crystal & symmetry & case & functional & remark & result & experimental value \\
\hline
MnAg2AuS4 & I-42m & +0.5% biaxial strain in the (001) plane & r2SCAN & - & strain normal to the (001) plane -0.950 % & - \\
N₃Nb₃SbTa & Cm, #8 & - & HSE06 & - & density of states within about 0.2 eV of the Fermi level 0.195 states/eV per atom & - \\
SrScCuTe3 & Cmcm & - & PBEsol & - & bulk modulus 45 GPa & - \\
As₂Fe₃Ni₃Sb & P6̄2m, #189 & - & PBEsol & not the ground state & volume 13.0 Å³/atom & - \\
MgZr3N & Pmmm & -2.4% uniaxial strain along [100] & HSE06 & - & lowest optical phonon at the zone centre (negative if imaginary) 141.7 cm⁻¹ & - \\
HfO₈Sn₃ & P4̄m2, #115 & at 2.5 GPa & r2SCAN & - & lowest optical phonon at the zone centre (negative if imaginary) 43.66 cm⁻¹ & - \\
hcp iridium & P6₃/mmc, #194 & - & HSE06 & - & computed band gap 0.00 eV & Ir (fcc, Fm-3m): band gap = 0 eV (a metal, no gap) \\
Al₄Co₅La₂Pt & Cmmm, #65 & - & PET-OMat-S (machine-learned potential) & - & shear modulus (Hill average) 62.71 GPa; Young's modulus (Hill average) 160.5 GPa; highest zone-centre vibration of the computed cell 398.1 cm⁻¹; Poisson's ratio (Hill average) 0.279; longitudinal speed of sound in a polycrystal 5.212 km/s; transverse speed of sound in a polycrystal 2.884 km/s & - \\
c-titanium disulfide & - & - & CHGNet 0.3.0 (machine-learned potential) & - & volume 19.8 Å³/atom & TiS2 (C2/m): volume = 39.12 Å³/atom (diffraction) \\
ordered Mn₂FeGe₀.₅Si₀.₅ & P4̄m2, #115 & - & r2SCAN & doubtful; without LO-TO splitting & highest zone-center phonon 325 cm-1 & - \\
O₁₁P₄Pd₂S & P2, #3 & - & MACE-MPA-0 (machine-learned potential) & - & formation energy -1.70 eV/atom & - \\
AuI₂Rb₃ & Immm, #71 & - & PBEsol & - & transverse speed of sound in a polycrystal 1.106 km/s; elastic Debye temperature 102.5 K & - \\
Cu₂GaTe₄Y & P2/m, #10 & - & r2SCAN & without LO-TO splitting & highest zone-center phonon 187 cm-1 & - \\
alpha-Bi2O3 & P21/c & at 15 GPa & PBEsol & - & lowest optical phonon at the zone centre (negative if imaginary) 42.57 cm⁻¹; mean electronic relative permittivity 7.739; long-wavelength refractive index (mean over directions) 2.782 & Bi2O3 (P21/c) at ambient pressure: refractive index = 2.45 (at 589 nm) \\
As₂Bi₆La₃Sb & C2/m, #12 & under biaxial strain of -1% in the (010) plane & PBEsol & - & volume 27.5 Å³/atom & - \\
A15 AlMo₃ & Pm3̄n, #223 & - & HSE06 & without LO-TO splitting & highest zone-center phonon 359 cm-1 & - \\